Computed values

Compound; Space group; Case; observed; Functional; Result
Li2TlSbO4; #121; -; -; HISS+SOC; "computed minimum direct band gap 3.681 eV; hole effective mass (harmonic mean over directions) 1.248 mₑ; elastic stiffness constant C11 89.99 GPa; elastic stiffness constant C12 51.75 GPa; elastic stiffness constant C13 40.35 GPa; elastic stiffness constant C33 65.98 GPa"
Ga2S2Te; Cc; -3% uniaxial strain along [100]; -; GGA-PBEsol; computed minimum direct band gap 1.599 eV
Bi2OS2; #129; -1.5% biaxial strain in the (110) plane; unstrained Bi2OS2 (tetragonal layered, CeOBiS2 type, P4/nmm): band gap = 0.99 eV (powder, diffuse reflectance); HSE06+D3; "computed minimum direct band gap 1.169 eV; strain energy 5.537 meV atom⁻¹; mean in-plane normal stress in the tension-positive convention -2.691 GPa"
RbSnH2; #5; -; -; HSE06 hybrid DFT; computed minimum direct band gap 2.494 eV
Hf2TiS4Se2; #8; -; -; DD-r²SCANH+SOC; computed minimum direct band gap 1.562 eV
seifertite (SiO2); Pbcn; -; SiO2 (P42/mnm): optical gap = 8.75 eV (single crystal, 290 K, optical absorption threshold); GGA-PBEsol; computed minimum direct band gap 5.627 eV
Th2N2Se; #164; -2% uniaxial strain along [1-100]; -; HISS+SOC; computed minimum direct band gap 2.869 eV
In2Al2PAs3; #115; -; -; HSE06 hybrid DFT; computed minimum direct band gap 1.661 eV
HfZr2S3Se3; #156; -; -; RS-DDH; computed minimum direct band gap 1.895 eV
InSnS3; P-31m; -; -; HSE06+D3(BJ); computed minimum direct band gap 1.916 eV
ZnCdGa4O8; #12; +2.4% shear strain between [001] and [010]; -; B3LYP; computed minimum direct band gap 3.032 eV
In3AlP4; R3m; +0.75% shear strain between [11-20] and [0001]; In3AlP4 (alloy, P63mc): band gap = 2.05 eV (nanostructure, 300 K, cathodoluminescence); optB88-vdW; computed minimum direct band gap 1.159 eV
CuZnHgBS4; #82; -; -; GGA-PBEsol; computed minimum direct band gap 0.790 eV
Zn2Hg3Te5; #119; -; -; DFT-LDA; computed minimum direct band gap 0.233 eV
CdInGaSe2Te2; #5; at 3 GPa; -; AM05; computed minimum direct band gap 1.044 eV
MgPb3S2Se2; #166; -; -; r2SCAN meta-GGA; computed minimum direct band gap 0.994 eV